Simulation summary

V4W in I4/m was studied in PBEsol, where its bulk modulus equals 219 GPa.

Hf3FeCo2 in P-3m1 (+6.75% shear strain between [11-20] and [1-100]) was studied in PBEsol, where its net magnetic moment equals 0.27 μB per atom.

ordered MgS0.125Se0.875 in P3m1 was studied in mBJ, where its calculated band gap equals 4.10 eV.

Within r²SCAN, Ta2W3 in R-3m is found to have a lattice constant a of 4.548 Å, a lattice constant c of 13.92 Å, a density of 18.25 g/cm³, a mean distance to the nearest neighbour of 2.771 Å, a shortest distance from Ta to its first shell of neighbours of 2.773 Å and a longest distance from Ta to its first shell of neighbours of 2.808 Å.

Within PBEsol+DMFT, HMnOI in Cmc2_1 is found to have a largest lasting moment of a d shell in the paramagnet of 4.884 μB and a largest instantaneous moment of a d shell of 4.895 μB.

rock-salt SnSe in Fm-3m (started as Pmmn) was studied in rev-vdW-DF2, where its volume equals 27.4 Å³ per atom. Experimentally, it has a volume of 27.27 Å³/atom (diffraction).

Within PET-OMAD-S (machine-learned potential), Cs2YBiS4 in P2/m is found to have a bulk modulus of 41 GPa.

Within HSE06, Ag2Cu2O3 in I4_1/amd (remark: doubtful) is found to have a largest spin moment on one atom of 0.691 μB.